Computed values

DFT (r2SCAN) predicts that Hf1 O4 Zr1 in P-4m2 has a calculated band gap of 4.81 eV. DFT (r2SCAN) gives 6H-SiC in P63mc (started as P63mc) a calculated band gap of 2.42 eV. Experiment gives it a band gap of 3.02 eV (6-layer polytype, an indirect gap, less the exciton's binding energy, at 4.2 K, by photoluminescence). HSE06@PBE gives In2BAl3N6 in Cm a calculated band gap of 2.77 eV. GW (G0W0@PBE) gives Ga2PAs in Pm (Pm order with 56% unlike pairs) a calculated band gap of 1.74 eV. As measured, Ga2PAs (alloy, F-43m) has a band gap of 2.0 eV (300 K). DFT-PBEsol gives Al4 Co1 Cu1 Ni2 in Pmmm (uniaxial strain ε = -0.75% along [001]) a calculated band gap of 0.00 eV. HSE06@PBE gives Ge5SiN8 in I-4 (+2% biaxial strain in the (001) plane, other dimensions held) a calculated band gap of 3.25 eV. PBE+SOC predicts that C2 Si1 W1 in R3m (uniaxial strain ε = +1.5% along [0001]) has a calculated band gap of 0.00 eV. DFT-PBE predicts that MgHfSi2O7 in C2 (-2.4% biaxial strain in the (010) plane) has a calculated band gap of 4.70 eV. DFT (r2SCAN) predicts that Al2 C1 S1 in R3m has a calculated band gap of 1.20 eV. DFT (LDA) gives Hf2 S1 Se3 in P3m1 a calculated band gap of 0.18 eV. When Hf2 S1 Se3 (alloy, P-3m1) is measured, the band gap is 1.35 eV (300 K, optical absorption edge). DFT (LDA) gives a sheet of RuNiCl6 (-1% biaxial strain in its plane) a calculated band gap of 0.42 eV. revPBE predicts that Hf3Si3N8 in C2 has a calculated band gap of 1.81 eV. HSEsol gives Mg2 S6 Ti1 Zr1 in R3 (uniaxial strain ε = -3% along [11-20]) a calculated band gap of 1.78 eV. HSEsol gives Cu1 O8 Ta3 in Pmmn (at the lattice parameters of NaTa₃O₈) a calculated band gap of 1.97 eV. MS2 predicts that Sb1 Te1 in Fm-3m (R-3m starting geometry) has a calculated band gap of 0.00 eV. GW (G0W0@PBE) gives B1 Ga1 In2 N4 in P3m1 a calculated band gap of 0.98 eV. PBEsol+U gives HCoO2 in Pnnm a calculated band gap of 1.97 eV. HSE06@PBE predicts that B1 P1 in F-43m (at the lattice parameters of BAs) has a calculated band gap of 2.18 eV. When unstrained B1 P1 (adamantine, F-43m) is measured, the band gap is 2.0 eV (300 K). GW (G0W0@PBE) gives Te1 Zn1 in F-43m a calculated band gap of 1.94 eV. In the lab, Te1 Zn1 (F-43m) shows a band gap of 2.39 eV (2 K). DFT-PBE predicts that beta-ZrMo₂O₈ ((010) plane strained biaxially by -1.5%) has a calculated band gap of 2.85 eV. HSE06@PBE predicts that clinoenstatite-type MgGeO₃ (uniaxial strain ε = +3.6% along [001]) has a calculated band gap of 4.35 eV. When unstrained MgGeO3 (Pbca) is measured, the optical gap is 5.68 eV (polycrystal, 295 K, diffuse reflectance). DFT-PBEsol predicts that zinc-blende AgCl has a calculated band gap of 1.03 eV. Measurements on AgCl (Fm-3m) find a band gap of 3.2 eV (indirect). LDA (VWN) predicts that rhombohedral GaF₃ has a calculated band gap of 4.41 eV. When it is measured, the band gap is 9.8 eV. DFT-PBE gives Rh2 S3 in R-3c (at 6 gigapascals) a calculated band gap of 0.44 eV. In the lab, Rh2 S3 (orthorhombic, Pbcn) at ambient pressure shows a band gap of 0.8 eV (thermal gap). PW91 gives Au2 C1 Na4 Te1 in Amm2 a calculated band gap of 0.00 eV. DFT (r2SCAN) gives C1 N1 Zr2 in P4/mmm ((001) plane strained biaxially by +2.4%) a calculated band gap of 0.00 eV. HSE06@PBE predicts that Sn2S3Se in Pmc21 (-1% uniaxial strain along [010]) has a calculated band gap of 1.45 eV. PBE0@PBE predicts that Bi1 K1 O6 Zr2 in Pmm2 (uniaxial strain ε = +2.4% along [010]) has a calculated band gap of 5.38 eV. DFT (r2SCAN) gives Fe2 Pb1 Ru1 in Fm-3m a calculated band gap of 0.00 eV. r2SCAN+D3(BJ) gives WMoSe2Te2 in P-6m2 (+1.5% biaxial strain in the (0001) plane, other dimensions held) a calculated band gap of 0.23 eV. DFT (r2SCAN) predicts that Ta2O5 in Cmmm (+1% uniaxial strain along [010]) has a calculated band gap of 2.62 eV. When Ta2O5 (phase not stated) is measured, the band gap is 4.0 eV (n-type). HSE06@PBE gives InGaSSe in P-6m2 (+2% biaxial strain in the (0001) plane) a calculated band gap of 0.87 eV.